Calculated properties

Crystal; Symmetry; System; Method; Remark; Result; measured
D019 Ni3In; -; -; PBE; -; cell volume per atom 13.1 A^3/atom; -
Cs2GeI2Br4; I4/mmm; -; HSEsol; -; magnetization M 0.00 μB/atom; -
Rh3In11; Pm; -; r²SCAN; -; E_f -0.30 eV per atom; -
Mg2 Si1; Fm-3m; -; r2SCAN+rVV10; -; E_f -0.20 eV per atom; formation enthalpy -67 kJ/mol
Co1 Ni1 Si1; Pnma; -; r²SCAN; -; E_f -0.42 eV per atom; -
Hf3 S8 Sn2; R-3m; -; PBE; -; "density 4.98 g/cc; energy above the lowest-energy combination of other phases 19 meV atom⁻¹; cohesion energy 5.07 eV per atom"; -
Cr1 Mn1 O3; P-1; -; r²SCAN; -; "density 5.20 g/cc; cohesion energy 5.28 eV per atom"; -
Fe3 Li4 Mo1 O8; R-3m; -; r2SCAN+U; -; E_f -1.96 eV per atom; -
Cu1 Pt1 Sc1; P4/nmm; -; r²SCAN; -; magnetization M 0.00 μB/atom; -
Ca3 Co5 O10; P-1; -; r2SCAN+U; -; E_f -1.92 eV per atom; -
H1 Lu1 O1 S1; P4/nmm; -; HSE06; -; computed smallest direct band-gap energy Eg,dir 4.03 eV; -
O8 Pa1 Th3; Cmmm; -; r²SCAN; -; magnetization M 0.00 μB/atom; -
Al3 O6 V1; R-3; -; PBE; -; computed band gap 0.27 eV; -
Ba2 Cd1 Mg3 Sb4; C222; -; HSE06; -; computed band gap 0.62 eV; -
VBr3; P-1; bands: r2scan, kelvin: 600; r2SCAN+DMFT on the frontier bands at 600 K, paramagnetic; -; "Eg from paramagnetic frontier-band DMFT 1.9 eV; screened local moment along a single axis in paramagnetic frontier-band DMFT 2 μ_B; instantaneous m_loc along one axis (DMFT, frontier bands) 2 μ_B"; -
Be3 N9 Ti7; P3m1; -; r²SCAN; -; "density 4.83 g/cc; cohesion energy 6.30 eV per atom; density of states at the Fermi energy 0.348 per eV per atom"; -
Cd1 Te1; P4/nbm; -; PBE; -; E_f -0.31 eV per atom; Cd1 Te1 (F-43m): formation enthalpy -92 kJ/mol, or -0.477 eV/atom (298 K)
m-Ni4B3; -; -; PBE; -; cell volume per atom 8.6 A^3/atom; volume 8.52 Å³/atom (diffraction)
Br1 Gd1 H1; R-3m; -; r2SCAN+rVV10; -; "highest magnetic moment on any atom 6.90 μ_B; magnetization 0.00 T; absolute DOS spin polarization at EF 0.0 %; min(E_non-FM) − EFM -30 meV per magnetic atom"; -
Ag1 Dy1 S2; R-3m; -; rev-vdW-DF2; 4f moments left out; magnetization M 0.00 μB/atom; -
Hg2 I2 S1; P3m1; -; PBE; -; cell volume per atom 35.3 A^3/atom; -
I3 Lu2 Sb1 Se3; Cm; -; rev-vdW-DF2; -; computed smallest direct band-gap energy Eg,dir 2.14 eV; -
Cs2 H6 In1 Li1; P-3m1; -; r2SCANh; -; cell volume per atom 17.9 A^3/atom; -
Al1 Cr1 Li2 O4; Pc; -; r2SCAN+U; -; "highest magnetic moment on any atom 2.37 μ_B; magnetization 0.00 T; min(E_non-FM) − EFM -95 meV per magnetic atom"; -